Within r2SCANh, Zn8HfGe7Te8O48 [P312] is found to have a heat of formation of -1.50 eV/atom. In experiments on InVO4 (Cmcm), the volume is 13.53 Å³/atom (diffraction). InVO4 (indium vanadium oxide) [P-1] was studied in DFT-HSE06, where its average volume per atom equals 14.7 Å³/atom. Ag2ZnSiTeSe3 [Cm] was studied in r2SCAN+rVV10, where its net magnetic moment μ equals 0.00 μ_B/atom. Within DFT-r2SCAN, the Ho-In compound Ho2In [P63/mmc] is found to have a heat of formation of -0.48 eV/atom. Within the filling of voids (r2SCAN), TiGeO4 [Cmmm] (element: Li) is found to have a lithium uptake in atoms per formula unit of 2. Experimentally, NiB (Cmcm) has a density of 7.13 g/cm³ (CrB type). Within DFT-r2SCAN, CrB-type NiB is found to have a volumetric mass density of 7.31 g/cc, a formation energy with respect to competing phases of 2 meV atom⁻¹, a cohesive energy of 5.67 eV/atom and an electronic DOS g(E_F) of 0.26 per eV per atom. When LiNbO3 (R3c) is measured, the electron affinity is 1.5 eV. The (0001) surface of ilmenite-type LiNbO3 was studied in DFT-r2SCAN, where its semi-local DFT electron affinity (EA) equals 2.45 eV and its E_vac − E_VBM (semilocal DFT) equals 6.97 eV. D0a NbPt3 was studied in DFT-PBEsol, where its shear modulus of elasticity equals 98 GPa and its E equals 265 GPa. the Mn-Co-Ga compound MnCoGa [P-3m1] was studied in DFT-r2SCAN, where its volumetric mass density equals 7.99 g/cc, its formation energy with respect to competing phases equals 24 meV atom⁻¹, its cohesive energy equals 3.83 eV/atom and its electronic DOS g(E_F) equals 0.51 per eV per atom. Within DFT-r2SCAN, the (100) surface of Ni3ZnN (nickel zinc nitride) [Pm-3m] (remark: on the NiZn side of (100), with the saddle 0.60 eV below the gas) is found to have a r²SCAN barrier height E_b for dissociative chemisorption of gaseous H2 of 0 eV. Y5In2O2 (yttrium indium oxide) [Imma] was studied in DFT-r2SCAN (remark: with most of the surface rearranged), where its elongation of the equilibrium crystal habit equals 1.06, its flatness of the Wulff polyhedron equals 1.031, its percentage of total facet area from the dominant form in the equilibrium morphology equals 36 %, its ⟨γ⟩_Wulff equals 0.96 J/m2, its 5 nm particle formation energy equals -1.504 eV/atom and its sphericity of the Wulff shape equals 0.95. The (110) surface of inverse spinel NiAl2O4 [Imma] was studied in r2SCAN+U, where its surface energy equals 1.48 J/m2. Zr2Ta3Ge4 [P21/c] was studied in DFT-r2SCAN, where its volumetric mass density equals 10.77 g/cc, its formation energy with respect to competing phases equals -54 meV atom⁻¹, its cohesive energy equals 6.32 eV/atom and its electronic DOS g(E_F) equals 0.33 per eV per atom. The (100) surface of ZrTe2 (zirconium telluride) [Fd-3m] was studied in RPBE, where its RPBE adsorption energy of H equals 0.22 eV. Within the study of doping limits (r2SCAN+rVV10, against HSE06's band edges), Sb2TeSe2 [R-3m] is found to have an n-type doping limit (E_CBM − E_F) of 0.366 eV and a p-type doping limit above the VBM of -0.16 eV. Within DFT-r2SCAN, the (010) surface of Ag-Cd-In compound Ag3CdIn [P21/m] is found to have a surface energy of 0.70 J/m2. Within DFT-r2SCAN, M-GdNbO4 is found to have a volumetric mass density of 6.85 g/cc, a formation energy with respect to competing phases of -113 meV atom⁻¹ and a cohesive energy of 7.05 eV/atom. Within DFT-r2SCAN, the (110) surface of Tm4Ir7Ge6 [Im-3m] is found to have a surface energy of 1.94 J/m2. A neutral Nb vacancy in Mn3Nb6O11 [P-3m1] (Nb-rich) was studied in DFT-r2SCAN, where its defect formation enthalpy ΔH_f equals 3.62 eV. Bi16Ti15RuO56 (bismuth titanium ruthenium oxide) [P-1] was studied in DFT-r2SCAN (remark: the magnetic order is undecided), where its largest atom-resolved magnetic moment equals 1.13 μB and its saturation magnetization equals 0.02 T. Y6Bi17CoO36 [P1] was studied in DFT-r2SCAN, where its heat of formation equals -1.85 eV/atom. The (001) surface of AsSe2 [C2] was studied in DFT-r2SCAN (remark: on (001), next to Se), where its r²SCAN barrier height E_b for dissociative chemisorption of gaseous H2 equals 1.284 eV, its r²SCAN transition state energy for dissociative chemisorption of H2 equals 1.28 eV and its final-state energy for H2 dissociation onto adjacent sites (r2SCAN) equals 0.77 eV. Li24Mn3GeCl32 [I4/mmm] was studied in r2SCAN+U, where its average volume per atom equals 18.3 Å³/atom. Within DFT-r2SCAN, Tm2GaGe (thulium gallium germanide) [P21/m] is found to have a heat of formation of -0.89 eV/atom.